First-principles data

* AuSe (P63/mmc): LDA (remark: doubtful: it includes the strain energy of another functional's geometry) total energy with respect to the C2/m structure (form 1) 176.3 meV atom⁻¹
* ScFeCl6, atomically thin sheet: PBE (remark: doubtful) effective mass of electrons 3.88 m₀
* TiCu2Al (P4/mmm): LDA wavenumber of the lowest-lying optical phonon at the Brillouin zone centre (negative if imaginary) 134.3 cm⁻¹
* ordered SnS1.5Se0.5 (P3m1): LDA (remark: doubtful: it includes the strain energy of another functional's geometry) E_form -0.46 eV/atom
* ordered Sr0.5Ca0.5SnO3 (Fm-3m), at 7.5 GPa: revTPSS direction-averaged hole mass mh (harmonic mean) 0.955 m₀
* AlB2-type ScB2 (P6/mmm), -1.5% uniaxial strain along [1-100]: r2SCAN (remark: without LO-TO splitting) highest optical phonon frequency at Γ 794 cm⁻¹
* Sn2PbSi5 (P-42m), on the lattice of Sn2GeSi5: PBEsol Hill shear modulus 37.70 GPa, isotropic Young's modulus in the Voigt–Reuss–Hill (VRH) scheme 99.32 GPa, elastic stiffness c11 124.2 GPa, elastic stiffness c12 74.00 GPa, elastic stiffness c13 72.54 GPa, elastic stiffness c33 128.7 GPa
* SrGa2Se4 (Cccm), -1.2% biaxial strain in the (010) plane: PBEsol (remark: doubtful) direction-averaged hole mass mh (harmonic mean) 0.352 m₀
* Li2ScTaRh4 (R-3m): PET-OMat-S (machine-learned potential) incompressibility 141 GPa
* rock-salt ScS (Fm-3m), -1% biaxial strain in the (001) plane: r2SCAN calculated density 3.664 g/cm3, mean nearest-neighbour (NN) spacing 2.583 Å, shortest center-to-vertex distance in the S coordination polyhedron 2.583 Å, longest S bond length in the first coordination shell 2.616 Å, ε⊥ (normal to the (001) plane) 0.286 %; vs measured: unstrained ScS (Fm-3m): density 3.59 g/cm³ (pycnometry)
* TaNbRu5Pt (Pmm2), -2% biaxial strain in the (001) plane: PBEsol N(E) within ~0.2 eV of EF 0.956 states/eV per atom, strain energy Es 17.09 meV atom⁻¹, average in-plane normal stress (+ tensile, − compressive) -9.098 GPa
* monoclinic cesium hydrogen sulfate, -2.4% uniaxial strain along [100], other dimensions held: PBEsol strain energy Es 0.968 meV atom⁻¹, uniaxial normal stress (compression negative) -0.701 GPa
* PtPdSi (P-62m): r2SCAN+SOC atomic volume 14.4 Å³ per atom
* ZrReS4 (P-6m2): LDA (remark: doubtful: it includes the strain energy of another functional's geometry) E_form -0.96 eV/atom
* nantokite (copper(I) chloride), -1.5% biaxial strain in the (110) plane: CHGNet 0.3.0+D3(BJ) (machine-learned potential) (remark: without LO-TO splitting) highest optical phonon frequency at Γ 185 cm⁻¹; vs measured: unstrained CuCl (F-43m): highest zone-centre phonon 166 cm⁻¹ (4.2 K, inelastic neutron scattering)
* Pd3Ag3Sn2 (Pmm2): PBEsol N(E) within ~0.2 eV of EF 0.385 states/eV per atom
* Ta2S5 (C2/m), at 0.5 GPa: PBEsol unit-cell edge length a 15.07 Å, cell parameter along the b axis 4.663 Å, lattice parameter c 4.929 Å, calculated density 5.009 g/cm3, mean nearest-neighbour (NN) spacing 2.277 Å, shortest center-to-vertex distance in the Ta coordination polyhedron 2.182 Å
* anatase (titanium dioxide), -2% biaxial strain in the (110) plane: HSE06 calculated energy band gap 3.48 eV; vs measured: unstrained TiO2 (anatase, I41/amd): band gap 3.2 eV (bulk)
* γ-silicon nitride: PBEsol (remark: without LO-TO splitting) highest optical phonon frequency at Γ 955 cm⁻¹; vs measured: Si3N4 (P63/m): highest zone-centre phonon 1047 cm⁻¹ (Raman)
* Co3Ni4Cu (P3m1), -2% biaxial strain in the (10-10) plane: MACE-MPA-0 (machine-learned potential) strain energy Es 9.982 meV atom⁻¹, average in-plane normal stress (+ tensile, − compressive) -7.512 GPa
* CdZn6Se3Te4 (R3m), +3% biaxial strain in the (0001) plane: r2SCAN ε⊥ (normal to the (0001) plane) -1.786 %
* Ge2Si (Imm2): GFN1-xTB (tight binding) Hill shear modulus 37.01 GPa, isotropic Young's modulus in the Voigt–Reuss–Hill (VRH) scheme 95.09 GPa
* In7PAs6 (R3m): PBE E_form -0.24 eV/atom
* CoPd3Si4 (Pm), +2.4% biaxial strain in the (001) plane, other dimensions held: PBE calculated energy band gap 0.00 eV
* AlBN2 (Pmm2), at 2 GPa: HSE06@PBE calculated energy band gap 3.72 eV
* CuBiTeSe (Pmc21): PET-OMat-S (machine-learned potential) atomic volume 28.7 Å³ per atom
* AgAl4 (P-6m2), +2% biaxial strain in the (11-20) plane, other dimensions held: EAM (force field) (remark: doubtful: it relaxed to a cell whose proportions differ from the given one's by over 8%) strain energy Es 7.193 meV atom⁻¹, average in-plane normal stress (+ tensile, − compressive) 2.563 GPa
* Al2AsP (P-6m2): PBE+D3(BJ) (remark: without LO-TO splitting) highest optical phonon frequency at Γ 491 cm⁻¹
* EuSnN2 (P3m1): PBE atomic volume 18.4 Å³ per atom
* VSiC2 (P3m1), on the lattice of NbSiC2: optB86b-vdW N(E) within ~0.4 eV of EF 0.439 states/eV per atom
* LaRh3B (Pm-3m): SevenNet-l3i5 (machine-learned potential) atomic volume 15.8 Å³ per atom; vs measured: volume 15.27 Å³/atom (diffraction)
* MnVAsSb (P3m1): PBEsol E_form -0.14 eV/atom